Computed values

PET-OMAD-S+D3(BJ) (machine-learned potential) gives Be2InN2Cl [#187] a volume of 10.7 Å³/atom.
PET-OMat-S (machine-learned potential) gives β-quartz silica a volume of 14.0 Å³/atom. In experiments on it, the volume is 13.23 Å³/atom (diffraction).